First-principles data

## CrFCl₂ (space group Immm), -1% (001) biaxial strain
DFT-HSE06 results
calculated bandgap: 3.45 eV

## TiNb₃P₄ (space group Pmm2)
DFT-PBEsol results
calculated bandgap: 0.00 eV

## C₂₂H₂₄O₄ (space group P1̄)
GW (G₀W₀@PBE) results
calculated bandgap: 4.49 eV

## PdTl₂Br₄Cl₂ (space group I4/mmm)
DFT-HSE06 results
calculated bandgap: 1.13 eV

## Ru2Co2Ni3 (space group Cmmm)
DFT-HSE06 results
calculated bandgap: 0.00 eV

## beta-silver orthovanadate
MS1 results
calculated bandgap: 0.74 eV

## BaCaNH (space group P6₃mc)
DFT-PBEsol results
calculated bandgap: 1.80 eV

## Mg₄ZnS₄Se (space group R3m)
TASK results
calculated bandgap: 4.03 eV

## VMo₂Se₂Te₄ (space group P3m1)
HISS results
calculated bandgap: 0.00 eV

## CaVCrB6 (space group Imm2), +1.6% biaxial strain in the (001) plane
DFT-PBEsol results
calculated bandgap: 0.00 eV

## InS (space group Pnnm), +3% shear strain between [010] and [001]
DFT-HSE06 results
calculated bandgap: 2.21 eV
expt.: unstrained InS (orthorhombic, Pnnm): band gap 2.11 eV (single crystal, 10 K, optical absorption)

## SnZn3Se4 (space group I4/mmm)
DFT-r2SCAN results
calculated bandgap: 0.00 eV

## elemental sulfur (S) (space group P3₂21), +1.5% (112̄0) biaxial strain
B3LYP results
calculated bandgap: 3.55 eV
expt.: unstrained S (Fddd): band gap 2.65 eV (direct)

## PbGe3Te4 (space group R3m), at 3 GPa
QSGW results
calculated bandgap: 0.75 eV

## diantimony trisulfide (Sb₂S₃) (space group P2₁/m)
r2SCANh results
calculated bandgap: 1.48 eV
expt.: Sb2S3 (Pnma): band gap 1.78 eV (298 K, direct)

## Ag₂MnSiSSe₃ (space group Cm)
DFT-HSE06 results
calculated bandgap: 1.81 eV

## Bi2WO6 (space group C2/m), -4.5% uniaxial strain along [010], other dimensions held
optB88-vdW results
calculated bandgap: 2.00 eV

## FeNi₉Zn₂ (space group P4/mmm), under an applied pressure of 5 GPa
DFT-PBEsol results
calculated bandgap: 0.00 eV

## C₁₉H₁₄F₆N₂ (space group P1̄), under an applied pressure of 0.5 GPa
DD-RSH-CAM results
calculated bandgap: 4.51 eV

## Li₂SnI₄ (space group P1), ordered, space group P1, 38% unlike pairs
DFT-HSE06 results
calculated bandgap: 2.21 eV

## BaAs₂H₈ (space group C2/m)
MN15 results
calculated bandgap: 3.24 eV

## C₁₀H₁₂N₂O₈Se₂ (space group P1̄), with the lattice vectors of C₁₀H₁₂N₂O₈S₂
r2SCAN0 results
calculated bandgap: 6.12 eV

## LiHfRhGe (space group F4̄3m)
DFT (LDA) results
calculated bandgap: 1.70 eV

## NaLiMoO₄ (space group I4̄)
evGW0@r2SCAN results
calculated bandgap: 7.85 eV

## Nb₂TaMo₆ (space group C2/m), -1.5% strain applied along the [100] axis
DFT-r2SCAN results
calculated bandgap: 0.00 eV

## Mg₂TiSiN₄ (space group Pmn2₁)
vdW-DF-cx results
calculated bandgap: 2.70 eV

## Cd5S2Se3 (space group I4/mmm), -3.6% uniaxial strain along [001]
WC results
calculated bandgap: 0.00 eV

## carbon bisulfide (CS₂) (space group Cmce)
mBJ results
calculated bandgap: 3.94 eV

## Lu₃O (space group P6₃/mcm)
HSE12s+SOC results
calculated bandgap: 0.00 eV

## SrCaY₄O₈ (space group Amm2)
DFT-HSE06 results
calculated bandgap: 4.72 eV

## TlIF₆ (space group R3̄m)
DFT-HSE06 results
calculated bandgap: 4.82 eV

## Hf₃GeO₈ (space group Cmmm)
evGW0@r2SCAN results
calculated bandgap: 2.86 eV